SnAu₂F₈ in No. 2
functional: r2SCAN+D3(BJ)
unit-cell edge length a: 5.052 Å
cell length b: 5.726 Å
lattice constant c: 6.041 Å
D_calc: 6.907 g/cm3
mean nearest-neighbor separation: 1.940 Å
average layer-to-layer distance: 4.301 Å

1T-VSe2 in P-3m1, Sn substituting for V, 1 in 9
functional: r2SCAN+D3(BJ)
remark: not the ground state; doubtful
unit-cell edge length a: 3.428 Å
lattice constant c: 6.022 Å
average nearest-neighbor distance at the 6-coordinate dopant site: 2.645 Å
relative change in volume per atom: 0.439 %

Cu2Ge in P4/nmm
functional: DFT (r2SCAN)
unit-cell edge length a: 3.697 Å
lattice constant c: 5.951 Å
D_calc: 8.153 g/cm3
mean nearest-neighbor separation: 2.464 Å
shortest interatomic distance: 2.419 Å

La5Rh2Bi in Fmmm, Sb substituting for Bi, 1 in 4
functional: DFT (r2SCAN)
remark: doubtful: the k-mesh, or the interpolation on it, may be too coarse
unit-cell edge length a: 11.51 Å
cell length b: 11.65 Å

Ba₄LaO₅ in No. 79
functional: DFT (r2SCAN)
unit-cell edge length a: 8.620 Å
lattice constant c: 5.459 Å

NbCr₄Ga in No. 216, Sn_Ga center, substituted fraction x = 1/4
functional: DFT (r2SCAN)
unit-cell edge length a: 6.827 Å
average nearest-neighbor distance at the 16-coordinate dopant site: 2.883 Å
relative change in volume per atom: 1.408 %

CsCl-type TiRu, Au_Ti center, substituted fraction x = 1/16
functional: DFT (r2SCAN)
unit-cell edge length a: 3.071 Å
average nearest-neighbor distance at the 8-coordinate dopant site: 2.755 Å
relative change in volume per atom: 0.390 %

MgYAu₄Al₂ in No. 166
functional: DFT (r2SCAN)
unit-cell edge length a: 4.457 Å
lattice constant c: 25.72 Å

La3Y2 in R-3m
functional: DFT (r2SCAN)
unit-cell edge length a: 3.698 Å
lattice constant c: 45.00 Å
D_calc: 5.558 g/cm3
mean nearest-neighbor separation: 3.658 Å
shortest interatomic distance: 3.647 Å

Na₂CrF₄ in No. 14, Br_F center (3-fold site), substituted fraction x = 1/16
functional: hybrid DFT (HSE06)
unit-cell edge length a: 3.454 Å
cell length b: 9.915 Å
lattice constant c: 5.833 Å
average distance from the dopant site to its nearest neighbor: 2.511 Å
relative change in volume per atom: 8.487 %

TiNi6Ge in P4/mmm
functional: DFT (PBEsol)
unit-cell edge length a: 3.548 Å
lattice constant c: 7.055 Å

SrAuBi in No. 186
functional: DFT (PBEsol)
unit-cell edge length a: 4.820 Å
lattice constant c: 8.481 Å
measured: a = 4.782, c = 8.64 Å (single crystal, 110 K, synchrotron single-crystal X-ray diffraction)

Ba₂Co₅Ge₄ in No. 12
functional: DFT (PBEsol)
unit-cell edge length a: 12.19 Å
cell length b: 3.979 Å
lattice constant c: 9.352 Å
D_calc: 7.105 g/cm3
mean nearest-neighbor separation: 2.452 Å
lattice parameter β (conventional cell): 117.6 °

VAl₁₂ in No. 204, Hg_Al center, substituted fraction x = 1/24
functional: DFT (r2SCAN)
unit-cell edge length a: 7.558 Å
average nearest-neighbor distance at the 11-coordinate dopant site: 2.880 Å
relative change in volume per atom: 1.299 %

Bi2Te3-type In2Te3 in R-3m, Y substituting for In, 1 in 14
functional: r2SCAN+rVV10
unit-cell edge length a: 4.267 Å
average nearest-neighbor distance at the 6-coordinate dopant site: 3.111 Å

Sn₂GeSi in No. 40
functional: DFT (r2SCAN)
unit-cell edge length a: 4.274 Å
cell length b: 12.16 Å
lattice constant c: 8.626 Å
D_calc: 5.008 g/cm3
mean nearest-neighbor separation: 2.547 Å
minimum interatomic distance excluding H atoms: 2.471 Å

chi-WCo₃, Ga_Co center, dopant: Ga, 16.7%
functional: DFT (PBEsol)
unit-cell edge length a: 5.126 Å
lattice constant c: 4.118 Å
average nearest-neighbor distance at the 12-coordinate dopant site: 2.556 Å
relative change in volume per atom: 4.566 %

YNi₄Ge in No. 65
functional: DFT (r2SCAN)
unit-cell edge length a: 5.006 Å
cell length b: 8.295 Å
lattice constant c: 3.970 Å
D_calc: 7.983 g/cm3
mean nearest-neighbor separation: 2.476 Å
average distance from Ge to its 8 nearest neighbors: 2.417 Å

Ti4TaRu in C2/m
functional: DFT (r2SCAN)
unit-cell edge length a: 9.522 Å
cell length b: 4.506 Å
lattice constant c: 5.531 Å

TaNbAl2 in P4/mmm
functional: DFT (r2SCAN)
unit-cell edge length a: 3.987 Å
lattice constant c: 4.180 Å

Ge₅Si₂C₉ in No. 1
functional: DFT (r2SCAN)
unit-cell edge length a: 2.852 Å
cell length b: 6.034 Å
lattice constant c: 11.05 Å

Ta2Nb3C2N3 in P3m1, Se substituting for C (next to 6 Ta), 1 in 8
functional: DFT (r2SCAN)
unit-cell edge length a: 3.010 Å
lattice constant c: 14.53 Å
average nearest-neighbor distance at the 6-coordinate dopant site: 2.415 Å
relative change in volume per atom: 2.878 %

Rb₂IrF₆ in No. 225
functional: DFT (r2SCAN)
unit-cell edge length a: 8.551 Å

YInSe2 in R-3m
functional: DFT (r2SCAN)
unit-cell edge length a: 4.138 Å
lattice constant c: 23.16 Å
D_calc: 5.248 g/cm3
mean nearest-neighbor separation: 2.979 Å
average distance from Y to its 6 nearest neighbors: 2.877 Å